DFT results

r2SCAN run on NiAl [Pnma] finished: V/N = 12 Å^3/atom [experiment: NiAl (Pm-3m): volume 11.96 Å³/atom (diffraction)]